Computed values

1. Ga$_2$SbAs in #115, +3.38% shear strain between [100] and [001]: LDA energy relative to the unstrained structure 4.092 meV atom⁻¹, τ$_{shear}$ 1.562 GPa
2. Ca$_2$MgPdZn in #44: PET-OMat-S (machine-learned potential) formation energy -0.45 eV atom⁻¹
3. MgSn3S4 in Pmm2, at 4.5 GPa: rev-vdW-DF2 atomic volume 21.6 Å3/atom
4. ZnMn$_2$Se$_4$ in #227: PBE magnetization M 1.13 μB/atom
5. Ba$_3$SnTi$_2$O$_9$ in #123, -1% biaxial strain in the (100) plane: rigid-ion Morse (force field) energy relative to the unstrained structure 2.113 meV atom⁻¹, average in-plane normal stress (+ tensile, − compressive) -2.600 GPa
6. Mg$_3$HgO$_4$ in #8: PBEsol (remark: doubtful) orientationally averaged effective hole mass (harmonic average) 2.513 m_0
7. AlBN$_2$ in #187: GW (G0W0@PBE) calculated minimum direct band gap 3.961 eV
8. InGaAs$_2$ in #8, Cm order with 39% unlike pairs: PBEsol theoretical density 5.466 g cm⁻³, mean distance to the closest neighbouring atom 2.513 Å, lattice parameter a 13.76 Å, b 4.150 Å, c 11.79 Å, β angle of the conventional unit cell 115.2 deg
9. α-quartz SiO2 in P3221, -1.5% biaxial strain in the (0001) plane: non-SCC DFTB (tight binding) energy relative to the unstrained structure 1.377 meV atom⁻¹, average in-plane normal stress (+ tensile, − compressive) -1.228 GPa
10. Li$_2$SrHfGe$_2$ in #189, -3.6% uniaxial strain along [11-20], other dimensions held: PBE energy relative to the unstrained structure 8.684 meV atom⁻¹, σ$_{uniaxial}$ (tensile > 0) -3.748 GPa
11. Nb$_3$AsP$_2$ in #9: PET-OMat-S (machine-learned potential) frequency of the lowest Γ-point optical mode (negative values denote imaginary frequencies) 129.7 1/cm
12. potassium ozonide in #140: PBE calculated E$_{gap}$ 0.00 eV
13. Na2SnPbI6 in P4/mmm, at 1.5 GPa: PBE0@PBE calculated minimum direct band gap 1.189 eV
14. Ge$_2$SbGaTe$_5$ in #156, -2% biaxial strain in the (0001) plane: PBE+rVV10L atomic volume 27.8 Å3/atom
15. LiLaZn$_4$Ge$_4$ in #99, +1.5% uniaxial strain along [110]: TPSS density of states within about 0.2 eV of the Fermi energy 0.185 states/eV per atom
16. LuPtSn in #189: PBE theoretical density 12.71 g cm⁻³, mean distance to the closest neighbouring atom 2.863 Å, lattice parameter a 7.467 Å, c 3.967 Å, mean Lu-site bond distance (CN = 11) 3.154 Å; vs lab value: a = 7.382, c = 3.902 Å (Fe2P type)
17. GeSi3 in P-4m2, -1% biaxial strain in the (100) plane: Tersoff (force field) energy relative to the unstrained structure 2.548 meV atom⁻¹, average in-plane normal stress (+ tensile, − compressive) -2.006 GPa
18. hexagonal close-packed zirconium: PBE atomic volume 23.4 Å3/atom; vs lab value: volume 23.28 Å³/atom (diffraction)
19. La2FeO4 in Fmmm: r²SCAN (remark: not the ground state) density of states within about 0.4 eV of the Fermi energy 0.209 states/eV per atom, highest spin moment of any atom 3.489 μB
20. zinc-blende boron phosphide, -4.5% biaxial strain in the (111) plane: GW (G0W0@PBE) calculated minimum direct band gap 3.405 eV; vs lab value: BP (F-43m): smallest direct gap 4.25 eV (film, photo- and electroreflectance)
21. CrPCl, 2D sheet, +2% uniaxial strain in its plane, at right angles to a shortest lattice vector: HSEsol (remark: doubtful) IP 6.96 eV
22. DyYV2O8 in I-4, on the lattice of YInV2O8: PBEsol highest spin moment of any atom 4.857 μB
23. B20 manganese monosilicide, -0.8% biaxial strain in the (001) plane: PBEsol atomic volume 11.1 Å3/atom; vs lab value: unstrained MnSi (P213): volume 11.82 Å³/atom (diffraction)
24. chromium in #229: LDA elastic stiffness coefficient c$_{44}$ 89.53 GPa, Poisson's ratio (Voigt–Reuss–Hill average) 0.320, polycrystalline longitudinal sound velocity 7.682 km/s, polycrystalline transverse sound velocity 3.954 km/s, elastic Debye temperature θ$_D$ 596.4 K; vs lab value: C44 100 GPa (bcc, single crystal, 300 K, adiabatic), Poisson's ratio 0.21 (293 K), longitudinal speed of sound 6850 m/s, or 6.85 km/s (A2 (bcc), 323 K), transverse speed of sound 3980 m/s, or 3.98 km/s (A2 (bcc), 323 K), Debye temperature 630 K (calorimetric, low-temperature limit)
25. BaCaTi$_2$O$_6$ in #225, +0.75% biaxial strain in the (111) plane: PBE0 calculated minimum direct band gap 3.915 eV
26. Mg$_2$Cd$_2$HgSe$_5$ in #160, on the lattice of Mg2Cd2HgS5: PBEsol calculated minimum direct band gap 0.649 eV
27. SnPI in #156: LDA density of states within about 0.2 eV of the Fermi energy 0.234 states/eV per atom, average Fermi velocity 4.414 10⁵ m/s
28. HfSSe, 2D sheet, +1.6% uniaxial strain along a shortest lattice vector: HSE06@PBE EA 4.56 eV
29. KNaTiO3 in C2/c, +3% uniaxial strain along [010]: PBEsol energy relative to the unstrained structure 2.994 meV atom⁻¹, σ$_{uniaxial}$ (tensile > 0) 2.362 GPa
30. MgZnO$_2$ in #156, -1.5% biaxial strain in the (0001) plane: vdW-DF-C09 atomic volume 11.8 Å3/atom
31. ε-iron monosilicide, +0.5% biaxial strain in the (111) plane: MACE-MPA-0 (machine-learned potential) atomic volume 10.8 Å3/atom
32. Pb2Hg2SeTe3 in Pm: SevenNet-0 (machine-learned potential) B$_0$ 30 GPa